Compound & Symmetry & Case & Functional & Result & observed \\
\hline
Sr$_4$GeTeI$_2$ & P2/m & ε_[100] = -3%, uniaxial & PET-OMAD-S (machine-learned potential) & mean atomic volume 37 Å^3/atom & - \\
AgAuIn2Te4 & Fmm2 & - & r²SCAN & conduction-band effective mass 0.25 m_e & - \\
MgMoO$_4$ & I4$_1$/a & - & vdW-DF3-opt2 & mean atomic volume 11 Å^3/atom & MgMoO4 (C2/m): volume 13.23 Å³/atom (293 K, diffraction) \\
CsK2H2F & Immm & - & GGA-PBEsol & relative permittivity ε$_r$ (electronic contribution, averaged over directions) 2.646; directionally averaged long-wavelength refractive index 1.627 & - \\